First-principles data

Crystal, Space group, System, Method, Remark, Calculated band gap [eV], lab value
hexagonal Ca3Mg, P63/mmc, -, PBEsol, -, 0.00, -
AlN (aluminum nitride), -, +0.5% strain applied along the [0001] axis, DD-r2SCANH, -, 6.67, "unstrained AlN (wurtzite, P63mc): band gap = 6.2 eV (300 K, direct)"
tetragonal BaPdPbSi2, I4mm, in the BaPdGeSi2 lattice, HSE06, -, 0.00, -
tetragonal NaN3 (sodium azide), I4/mcm, -, PBEsol, -, 3.64, -
monoclinic HfNbTa2C4, P2/m, -, r2SCAN, -, 0.00, -
Mg2CdZnS4, I-42m, -, HSE06, -, 3.46, -
tetragonal BaPtAuGe2, I-4m2, -, r2SCAN+SOC, -, 0.00, -
monoclinic CaZnP, C2/m, +3% strain applied along the [010] axis, HSE06, -, 1.06, -
rhombohedral ZrNb3C3, R3m, under 1.5 GPa pressure, r2SCAN, -, 0.00, -
tetragonal FePdPt2, P4/mmm, -, HSE06, -, 0.00, -
tetragonal Ti2Rh, I4/mmm, "-3% uniaxial deformation along [001], cell otherwise fixed", r2SCAN, -, 0.00, "unstrained Ti2Rh (phase not stated): band gap = 0 eV (a metal, no gap)"
monoclinic Na2BiInS4, P2/m, in the Na2BiInSe4 lattice, HSE06, -, 1.76, -
orthorhombic Ga6P2As3Sb, Pmm2, in the In6P2As3Sb lattice, r2SCAN, -, 0.00, -
tetragonal ordered MgSe0.5Te0.5, P-4m2, -, LDA, -, 1.76, -
tetragonal Ca2PtNiGe2, P-4m2, -, AM05, -, 0.00, -
CdZn3Se2Te2, Cm, -, TM, -, 0.80, -
rhombohedral ScIn3AlN5, R3m, "+3% uniaxial deformation along [1-100], cell otherwise fixed", DD-RSH-CAM, -, 1.47, -
rhombohedral Hg2Be3S5, R3m, -, GW (G₀W₀@r2SCAN), -, 1.96, -
monoclinic AuSn, P21/m, -, LDA (VWN), -, 0.00, "AuSn (B8_1, P63/mmc): band gap = 0 eV (a metal, no gap)"
rhombohedral MgHg3SeTe3, R3m, -0.8% (0001) biaxial strain, HSE06, -, 0.19, -
ScGe2GaSe5, P3m1, -, r2SCAN+rVV10, -, 0.00, -
MgO2, Pa-3, -, HSE06, -, 6.21, "MgO2 (Pa-3): optical gap = 4.41 eV (nanostructure, UV-Vis absorption)"
rhombohedral SrB2PtO6, R-3, under 8 GPa pressure, revPBE0, -, 4.93, -
hexagonal ordered Cs0.5Rb0.5I, P-6m2, -, HSE06, -, 4.52, -
W2CuPd3, Pmm2, on the lattice of W2PtPd3, WC, -, 0.00, -
trigonal LiInS2 (lithium thioindate), P-3m1, -, HSE06, -, 2.91, LiInS2 (Pna21): band gap = 3.56 eV (298 K)
Cs2OsO2Cl4, C2/m, -, PBEsol, -, 1.61, -
33R-silicon carbide, -, "biaxially strained by +3% in the (0001) plane, cell otherwise fixed", DD-RSH-CAM, doubtful: the result may have an error that comes from the set-up or the analysis, 3.90, "unstrained SiC (33R, R3m): band gap = 3.0 eV"
monoclinic Ba2SrMgZn2Se6, C2/m, -, SOGGA, -, 1.75, -
monoclinic CoAuBi3, P21/m, +2% (001) biaxial strain, TM, -, 0.00, -
rhombohedral Ga7NP3As3, R3m, -, HSE06, -, 0.00, -
rhombohedral Lu2BiSbO6, R3, "biaxially strained by +1% in the (0001) plane, cell otherwise fixed", WC, -, 2.85, -